DFT results

[DFT-LDA] ordered ScSb0.5As0.5 in R-3m, #166: lowest optical phonon at the zone centre (negative if imaginary) = 146.1 cm⁻¹
[r2SCAN+D3(BJ)-ATM] YNbO4 in I41/amd: static dielectric constant = 12.4
[DFT (PBEsol)] Mg2RuIn2Ga in C2/m: volume = 19.2 Å³/atom
[PBEsol+SOC] MoInO4 in Cmmm, #65: largest spin moment on one atom = 0.897 μB, largest orbital moment on one atom, in size = 0.040 μB
[vdW-DF2] AgAl4 in I4/m: density of states within about 0.2 eV of the Fermi level = 0.340 states/eV per atom
[r2SCAN meta-GGA] Sc4FeRu3In4 in Imm2, #44 (remark: doubtful: the gap is so narrow that the bands may be inverted): mean electron effective mass = 4.80 m_e
[r2SCAN meta-GGA] MgZn4SSe4 in I-4m2, +2% uniaxial strain along [001], other dimensions held: energy relative to the unstrained cell = 2.471 meV/atom, uniaxial stress, positive in tension = 1.726 GPa
[r2SCAN meta-GGA] SrSnNb2O8 in C2/m, #12 (remark: doubtful): mean electron effective mass = 2.87 m_e
[PET-OMat-S (machine-learned potential)] La2ScIn3Te6 in Cm, #8: bulk modulus = 26 GPa
[DFT-LDA] Ga4AlSb5 in I-4 (remark: doubtful: it includes the strain energy of another functional's geometry): formation energy = -0.13 eV/atom
[WC] WRu5 in P-62m, #189: volume = 13.8 Å³/atom
[MVS] Sc2OSeF2 in R-3m, #166, on the lattice of Lu2OSeF2: computed smallest direct gap = 2.078 eV
[PBE0-1/3] Sr2MgCrO6 in I4/m, #87: computed band gap = 2.80 eV
[mBEEF] perovskite LaInO3: volume = 14.1 Å³/atom; vs experiment: volume 13.97 Å³/atom (295 K, diffraction)
[HSE06 hybrid DFT] CuAgZn2 in Fm-3m, #225: elastic constant C44 = 65.51 GPa, Poisson's ratio (Hill average) = 0.369
[PET-OMat-S (machine-learned potential)] LaCoCu2 in R3m, #160: lowest optical phonon at the zone centre (negative if imaginary) = 62.48 cm⁻¹